At the DFT (PBE) level, Mg substituting for Zn (site 3 of 3) in CoZn3O4 [Pm] (1 in 12) (remark: doubtful: it includes the strain energy of another functional's geometry) shows a substitution energy of -2.33 eV.
According to DFT-LDA, a sheet of 3R-MoS2 [R3m] (2 layers) has a hole mass (harmonic mean over directions) of 1.091 m_e.
According to DFT-LDA, YAlO₃ [R-3c] has a volume of 9.7 Å³ per atom. In experiments on YAlO3 (P63/mmc), the volume is 12.34 Å³/atom (diffraction).
According to DFT (r2SCAN), the (001) surface of NiWO4 [P2/c] (7.4 Å film) has an electron affinity of 5.40 eV.
According to DFT (PBE), the (11-20) surface of Pb3S2Se [P-3m1] (8.6 Å film) has an electron affinity of 3.37 eV.
According to r2SCAN+D3(BJ), an ultrathin sheet of 24H-CdI₂ (layer count 3) has a mean distance to the nearest neighbour of 3.002 Å, a height between the outermost atoms of 17.35 Å and a mean spacing of the layers of 6.950 Å.
At the DFT (PBEsol) level, a (110) surface slab of Li (about 10 Å thick, with sodium in place of the outermost lithium) shows a density of states within about 0.2 eV of the Fermi level of 0.489 states/eV per atom.
According to DFT (PBEsol), the TiCu₂(001) surface [Cmcm] (6.5 Å thin film) has a density of states within about 0.2 eV of the Fermi level of 0.911 states/eV per atom.
According to rev-vdW-DF2, AlB2-type LuB₂ [P6/mmm] has a volume of 11.0 Å³ per atom. In the lab, it shows a volume of 11.26 Å³/atom (diffraction).
At the PET-OMat-S (machine-learned potential) level, LaScH₄ [R-3m] shows a volume of 12.0 Å³ per atom.
At the DFT (r2SCAN) level, Al₇InP₃As₂Sb₃ [Pm] shows a mean electron mass of 0.30 electron masses.
At the DFT (PBE) level, the TiNbB₂(100) surface [Pmn2₁] (9.3 Å thin film) shows a surface energy of 3.25 J/m².